DFT results

Compound & Space group & Case & Theory & Cell volume per atom [Å³/atom] & measured \\
\hline
rhombohedral KLiSc$_{2}$Se$_{4}$ & R$\bar{3}$m, rhombohedral & - & r²SCAN+rVV10 & 22.9 & - \\
post-perovskite Mn$_{2}$O$_{3}$ & Cmcm, orthorhombic & - & r²SCAN+rVV10 & 9.3 & Mn2O3 (Ia-3): volume = 10.43 Å³/atom (diffraction) \\
tetragonal Na$_{2}$BaSnS$_{4}$ & I$\bar{4}$2d, tetragonal & - & r²SCAN+rVV10 & 25.2 & - \\
trigonal Sc$_{3}$Fe$_{8}$Al & P3m1, trigonal & - & r2SCAN & 14.2 & - \\
trigonal RbNa$_{5}$As$_{2}$ & P3m1, trigonal & - & r²SCAN+rVV10 & 28.1 & - \\
orthorhombic HgFePt$_{2}$O$_{6}$ & Cmmm, orthorhombic & - & r²SCAN+U & 12.0 & - \\
NaMnSi$_{2}$O$_{6}$ pyroxene & - & - & r2SCAN & 10.6 & volume = 10.60 Å³/atom (diffraction) \\
tetragonal Li$_{4}$BrCl$_{3}$ & I$\bar{4}$2m, tetragonal & - & r²SCANh & 21.5 & - \\
tetragonal Tl$_{2}$CdSnS$_{4}$ & P4/nbm, tetragonal & - & r2SCAN & 26.2 & - \\
wolframite-type InTaO$_{4}$ & - & - & r²SCAN+U & 12.1 & volume = 11.98 Å³/atom (diffraction) \\
Co2GeO4 & Fd-3m & - & HSE06 & 10.3 & - \\
tetragonal TiTe$_{2}$ & P4$_{2}$/mnm, tetragonal & - & r2SCAN & 28.7 & TiTe2 (P-3m1): volume = 26.76 Å³/atom (diffraction) \\
PdTl5Pb2 & I4/m & - & r2SCAN & 28.4 & - \\
rhombohedral Ho$_{6}$WO$_{12}$ & R$\bar{3}$, rhombohedral & - & PBE & 13.6 & volume = 13.48 Å³/atom (diffraction) \\
orthorhombic LaCrS$_{3}$ & Pnma, orthorhombic & - & PBE & 20.4 & - \\
LaZrZn7 & R-3m & - & r2SCAN & 17.3 & - \\
tetragonal Na$_{4}$AgSn$_{4}$ & I4$_{1}$/a, tetragonal & - & r2SCAN & 26.2 & - \\
Rb3Mn2Br7 & I4/mmm & - & r²SCAN+U+rVV10 & 32.3 & - \\
Sc2Fe3Ge & P63/mmc & - & r2SCAN & 14.9 & - \\
orthorhombic TaV$_{2}$B$_{4}$ & Immm, orthorhombic & - & r2SCAN & 9.1 & - \\
monoclinic Na$_{2}$ZnH$_{4}$ & P2$_{1}$/m, monoclinic & - & r2SCAN & 13.0 & - \\
SrAu2 & Imma & no spin & PBE & 25.5 & SrAu2 (Imma): volume = 24.15 Å³/atom (diffraction) \\
tetragonal Ta$_{3}$OsC & P4/nmm, tetragonal & - & r2SCAN & 14.5 & - \\
orthorhombic TlOF & Pnma, orthorhombic & - & r2SCAN & 13.4 & - \\
orthorhombic Ba$_{3}$Fe$_{2}$O$_{7}$ & Cmcm, orthorhombic & - & r²SCAN+U & 13.9 & - \\
tetragonal NaBaVS$_{4}$ & I$\bar{4}$, tetragonal & - & PBE & 27.5 & - \\
rhombohedral Li$_{2}$Ni$_{3}$Te$_{2}$O$_{12}$ & R$\bar{3}$, rhombohedral & - & r2SCAN & 10.0 & - \\
PtTl2 & I4/mcm & - & PBE & 23.4 & volume = 21.58 Å³/atom (diffraction) \\
trigonal NaVWO$_{6}$ & P312, trigonal & - & r2SCAN & 12.4 & - \\
hexagonal Y$_{2}$MnCo$_{3}$ & P6$_{3}$/mmc, hexagonal & - & r2SCAN & 16.4 & - \\
tetragonal Na$_{3}$(BF$_{4}$)I$_{2}$ & P$\bar{4}$2$_{1}$m, tetragonal & - & PBE & 22.3 & - \\
monoclinic Na$_{3}$Cr$_{2}$Ti$_{3}$O$_{10}$ & P2/m, monoclinic & - & r²SCAN+U & 11.0 & - \\